Task: estimate the DFT-PBE result for HfZrSi2O8 (I-4).
Answer: a-axis length 4.771 Å and lattice constant c 10.58 Å

Task: estimate the DFT-PBE result for a Pb-on-Sn substitution (Pb_Sn) in A15 V3Sn (Pm-3n) (25% Pb).
Answer: a-axis length 4.979 Å, ⟨d⟩ from the doped site to its 12 NNs 2.823 Å and volume change per atom 0.992 %

Task: estimate the DFT-PBEsol result for zinc-blende MgSe (F-43m).
Answer: a-axis length 5.936 Å

Q: What does DFT-PBEsol give for tetragonal Fe6PtAu (P4/mmm)?
A: The a-axis length is 3.698 Å and the lattice constant c is 7.377 Å.

Task: estimate the PBE+D3(BJ) result for trigonal TaMoSSe3 (P3m1).
Answer: a-axis length 3.320 Å and lattice constant c 12.50 Å

Task: estimate the DFT-PBE result for Pb substituting for Ga in CdInGaSe4 (I-4) (1 in 5).
Answer: a-axis length 5.907 Å, lattice constant c 11.71 Å, ⟨d⟩ from the doped site to its 4 NNs 2.825 Å and volume change per atom 2.856 %

Task: estimate the DFT-PBEsol result for a zinc-for-boron substitution (site 4 of 6) in B₂NP (Cm) (dopant: Zn, 5.56%).
Answer: a-axis length 11.40 Å, b-axis lattice constant 2.833 Å, lattice constant c 7.021 Å, mean distance between the dopant and the closest atom 1.908 Å and volume change per atom 8.207 %

Task: estimate the DFT-PBEsol result for a F-on-O substitution (FO) in 2H-CuGaO2 (P63/mmc) (25% F).
Answer: a-axis length 3.002 Å, lattice constant c 12.11 Å, ⟨d⟩ from the doped site to its 4 NNs 2.268 Å and volume change per atom 7.938 %

Task: estimate the DFT (LDA) result for an In-on-Si substitution (InSi) in FeB-type LaSi (6.25% In).
Answer: a-axis length 8.323 Å, b-axis lattice constant 3.970 Å, lattice constant c 5.972 Å, ⟨d⟩ from the doped site to its 2 NNs 2.674 Å and volume change per atom 1.521 %

Task: estimate the DFT-PBE result for triclinic ordered Si1.25Ge1.75N4 (P1).
Answer: a-axis length 5.862 Å, b-axis lattice constant 8.069 Å and lattice constant c 8.092 Å

Task: estimate the DFT-PBEsol result for CsScF4 (I-4m2).
Answer: a-axis length 8.109 Å, lattice constant c 3.700 Å, volumetric mass density 3.465 g/cc, mean distance to the closest neighbouring atom 2.096 Å and shortest nearest-neighbor distance 1.914 Å

Task: estimate the DFT-r2SCAN result for an Ir-on-Pt substitution (IrPt) (12-fold site) in tetragonal Pt5HgP (P4/mmm) (1 in 20).
Answer: a-axis length 3.930 Å, lattice constant c 7.194 Å, ⟨d⟩ from the doped site to its 12 NNs 2.869 Å and volume change per atom -0.245 %

Q: What does DFT-PBEsol give for zinc-blende GaN (F-43m)?
A: The a-axis length is 4.498 Å.
In experiments on it, a = 4.52 Å (cubic, 300 K).

Task: estimate the DFT-PBEsol result for Si2CGe (Pmn21).
Answer: a-axis length 3.380 Å, b-axis lattice constant 7.178 Å and lattice constant c 4.877 Å

Q: What does DFT-r2SCAN give for Ga substituting for Ir in ThIr (Cmcm) (1 in 12)?
A: The a-axis length is 3.941 Å, the b-axis lattice constant is 11.40 Å, the lattice constant c is 4.223 Å, the ⟨d⟩ from the doped site to its 9 NNs is 3.064 Å and the volume change per atom is 1.137 %.

Task: estimate the DFT-PBE result for tetragonal DyFe2Ge2 (I4/mmm).
Answer: a-axis length 4.001 Å, lattice constant c 10.14 Å, volumetric mass density 8.582 g/cc, mean distance to the closest neighbouring atom 2.501 Å and shortest nearest-neighbor distance 2.347 Å
In experiments on it, a = 3.957, c = 10.449 Å (diffraction).

Task: estimate the PBE+D3(BJ) result for trigonal Ti3SnSe8 (P-3m1).
Answer: a-axis length 7.241 Å, lattice constant c 5.835 Å, volumetric mass density 5.604 g/cc, mean distance to the closest neighbouring atom 2.572 Å and mean layer spacing 5.835 Å

Q: What does DFT-PBEsol give for Si (P-1)?
A: The a-axis length is 3.839 Å, the b-axis lattice constant is 6.327 Å and the lattice constant c is 7.164 Å.

Q: What does PBE+D3(BJ) give for HfZrSeS5 (Pm)?
A: The a-axis length is 5.041 Å, the b-axis lattice constant is 3.616 Å, the lattice constant c is 9.106 Å, the volumetric mass density is 5.131 g/cc, the mean distance to the closest neighbouring atom is 2.385 Å and the interaxial angle β in the conventional cell is 96.97 deg.

Q: What does DFT-r2SCAN give for O substituting for N (site 2 of 6) in In3GaAl2N6 (P1) (1 in 12)?
A: The a-axis length is 3.305 Å, the b-axis lattice constant is 5.416 Å, the lattice constant c is 8.931 Å, the mean distance between the dopant and the closest atom is 1.824 Å and the volume change per atom is 0.770 %.

Q: What does DFT-PBE give for Ga substituting for Si in Nb4FeSi (P4/mcc) (1 in 4)?
A: The a-axis length is 6.179 Å, the lattice constant c is 5.102 Å, the ⟨d⟩ from the doped site to its 10 NNs is 2.703 Å and the volume change per atom is 0.693 %.

Q: What does DFT-PBEsol give for LiInO2 (I41/amd)?
A: The a-axis length is 4.339 Å, the lattice constant c is 9.269 Å, the volumetric mass density is 5.852 g/cc, the mean distance to the closest neighbouring atom is 2.174 Å and the shortest nearest-neighbor distance is 2.174 Å.
In the lab, it shows a = 4.312, c = 9.342 Å (single crystal, diffraction).

Task: estimate the DFT-PBE result for a Hg-on-Cd substitution (HgCd) in tetragonal ordered Cd0.5Zn0.5Te (P-4m2) (1 in 8).
Answer: a-axis length 4.507 Å, lattice constant c 6.443 Å, ⟨d⟩ from the doped site to its 4 NNs 2.860 Å and volume change per atom 0.161 %

Task: estimate the DFT-r2SCAN result for orthorhombic Sc2BC2 (Fmmm).
Answer: a-axis length 4.724 Å, b-axis lattice constant 4.725 Å, lattice constant c 10.67 Å, volumetric mass density 3.479 g/cc, mean distance to the closest neighbouring atom 1.780 Å and average nearest-neighbor distance around Sc (CN = 5) 2.340 Å

Q: What does DFT-r2SCAN give for an Ag-on-Cd substitution (AgCd) in trigonal ordered Cd0.125Zn0.875S (P3m1) (1 in 4)?
A: The a-axis length is 3.832 Å, the lattice constant c is 25.36 Å, the ⟨d⟩ from the doped site to its 4 NNs is 2.473 Å and the volume change per atom is -0.419 %.

Q: What does DFT-PBE give for α′-CoFe?
A: The a-axis length is 2.845 Å, the volumetric mass density is 8.278 g/cc, the mean distance to the closest neighbouring atom is 2.464 Å and the shortest nearest-neighbor distance is 2.464 Å.
In experiments on it, a = 2.856 Å (wairauite) and the density is 8.23 g/cm³ (wairauite, calculated from X-ray cell).

Q: What does DFT-PBEsol give for a Te-on-Cl substitution (TeCl) in tetragonal Sr3Fe2O5Cl2 (I4/mmm) (25% Te) (remark: not the ground state)?
A: The a-axis length is 3.888 Å, the lattice constant c is 24.81 Å, the ⟨d⟩ from the doped site to its 5 NNs is 3.169 Å and the volume change per atom is 5.830 %.

Task: estimate the DFT (LDA) result for Hg substituting for Ag in LiAgCl2 (I41/amd) (1 in 8).
Answer: a-axis length 5.246 Å, lattice constant c 10.59 Å, ⟨d⟩ from the doped site to its 6 NNs 2.833 Å and volume change per atom 2.536 %

Task: estimate the PBE+D3(BJ) result for a P-on-S substitution (PS) (next to 3 Ti) in trigonal TiSnS4 (P-3m1) (under -1.2% of biaxial strain in the (0001) plane, 1 in 16).
Answer: a-axis length 3.488 Å, lattice constant c 11.15 Å, ⟨d⟩ from the doped site to its 3 NNs 2.461 Å and volume change per atom -2.304 %

Q: What does DFT-PBE give for a Ta-on-W substitution (TaW) (site 3 of 3) in monoclinic ordered WGe0.4Si1.6 (C2/m) (20% Ta)?
A: The a-axis length is 8.651 Å, the b-axis lattice constant is 3.264 Å, the lattice constant c is 15.35 Å, the ⟨d⟩ from the doped site to its 10 NNs is 2.677 Å and the volume change per atom is 1.478 %.

Q: What does DFT-PBE give for InAlPSb (P1)?
A: The a-axis length is 4.253 Å, the b-axis lattice constant is 7.484 Å and the lattice constant c is 11.33 Å.

Q: What does DFT-r2SCAN give for a P-on-C substitution (PC) (next to 1 Si) in trigonal HfSiC2 (P3m1) (1 in 16)?
A: The a-axis length is 3.339 Å, the lattice constant c is 11.19 Å, the mean distance between the dopant and the closest atom is 2.156 Å and the volume change per atom is 3.272 %.